Q: What does GW (G0W0 from r2SCAN) give for LiBC (P63/mmc) (start: r²SCAN)?
A: The calculated band gap is 1.7 eV.

Q: What does DFT-r2SCAN give for strontium platinum arsenide (Sr2PtAs2) (Immm) (remark: without spin-orbit coupling)?
A: The calculated band gap is 0.0 eV.

Task: estimate the DFT-HSE06 result for yttrium indium selenide (Y3InSe6) (Cmc21).
Answer: calculated band gap 2.3 eV

Task: estimate the DFT-HSE06 result for calcium magnesium hydride (CaMg2H6) (P4/mmm).
Answer: calculated band gap 3.4 eV

Q: What does DFT-r2SCAN give for praseodymium silicide (Pr5Si4) (P41212) (ISPIN = 1) (remark: 4f levels left out)?
A: The calculated band gap is 0.0 eV.

Task: estimate the DFT-HSE06 result for Cu2FeSiSe4 (Pmn21).
Answer: calculated band gap 2.1 eV

Task: estimate the r2SCANh result for magnesium gallium oxide (MgGa2O4) (P21/c).
Answer: calculated band gap 4.1 eV

Q: What does DFT-HSE06 give for iron boride (FeB2) (Pnma)?
A: The calculated band gap is 1.2 eV.

Q: What does r2SCANh give for Zn2Al2S5 (P21)?
A: The calculated band gap is 4.4 eV.

Q: What does DD-r2SCANH with spin-orbit coupling give for calcium zirconium titanium oxide (CaZrTi2O7) (P-1)?
A: The calculated band gap is 5.2 eV.

Task: estimate the DD-RSH-CAM with spin-orbit coupling result for delafossite AlCuO2 (R-3m).
Answer: calculated band gap 4.3 eV

Experimentally, GeS (Pnma) has a band gap of 1.59 eV (single crystal, room-temperature absorption).
Q: What does HSE06 with spin-orbit coupling give for orthorhombic GeS (Pnma)?
A: The calculated band gap is 1.7 eV.

Task: estimate the DFT-HSE06 result for Mg3SeS2 (Cc).
Answer: calculated band gap 4.1 eV

Experimentally, CuGaSnSe4 (tetragonal) has a band gap of 1.42 eV.
Task: estimate the DFT-r2SCAN result for copper gallium tin selenide (CuGaSnSe4) (I-4).
Answer: calculated band gap 0.8 eV

Task: estimate the DFT-r2SCAN result for molybdenum cobalt boride (Mo3CoB3) (Cmcm).
Answer: calculated band gap 0.0 eV

Task: estimate the DFT-HSE06 result for CaNdAlO4 (I4mm) (remark: 4f levels left out).
Answer: calculated band gap 4.6 eV

Task: estimate the r2SCAN+U result for sodium iron oxide (NaFeO2) (P63/mmc).
Answer: calculated band gap 1.9 eV

Task: estimate the DFT-r2SCAN result for strontium tin arsenide (Sr14Sn3As12) (R3).
Answer: calculated band gap 1.2 eV

Q: What does DFT-HSE06 give for CuPO4 (C2/c)?
A: The calculated band gap is 2.3 eV.

Q: What does DFT (LDA) give for Nb4H3Se2S6 (P63/mmc)?
A: The calculated band gap is 0.0 eV.

Task: estimate the r2SCANh result for Ag2InGaO4 (C2/m).
Answer: calculated band gap 1.6 eV

Task: estimate the DFT-HSE06 result for thulium copper molybdenum oxide (TmCuMo2O8) (I-4) (remark: 4f levels left out).
Answer: calculated band gap 2.0 eV

Task: estimate the G0W0 with spin-orbit coupling result for silver magnesium gallium selenide (AgMgGaSe3) (Cm).
Answer: calculated band gap 1.6 eV

Q: What does DD-RSH-CAM with spin-orbit coupling give for titanium tin oxide (Ti2SnO6) (P-31m)?
A: The calculated band gap is 4.4 eV.

Q: What does r2SCAN+rVV10 give for strontium bismuth antimonide (SrBiSb) (P21/m)?
A: The calculated band gap is 0.0 eV.

Q: What does DFT-HSE06 give for Hg2Ge2AsP3 (C2)?
A: The calculated band gap is 0.5 eV.

Task: estimate the DFT-HSE06 result for Ba3Sc4O9 (R-3m).
Answer: calculated band gap 5.0 eV

Q: What does DFT-HSE06 give for AlBiTeO6 (P-31c)?
A: The calculated band gap is 3.8 eV.

Q: What does HSE06+D3 give for wurtzite-stannite MgCu2SiSe4?
A: The calculated band gap is 2.3 eV.

Q: What does DFT-HSE06 give for AgBC4N4 (P-43m)?
A: The calculated band gap is 6.0 eV.

Task: estimate the DFT-HSE06 result for Ho2SiI2 (R-3m) (remark: 4f levels left out).
Answer: calculated band gap 0.5 eV

As measured, Mo0.25W0.75S2 (alloy, P63/mmc) has an optical gap of 1.9 eV (1 layer, reflectance contrast at room temperature).
Q: What does DFT-HSE06 give for W3MoS8 (P-6m2)?
A: The calculated band gap is 1.4 eV.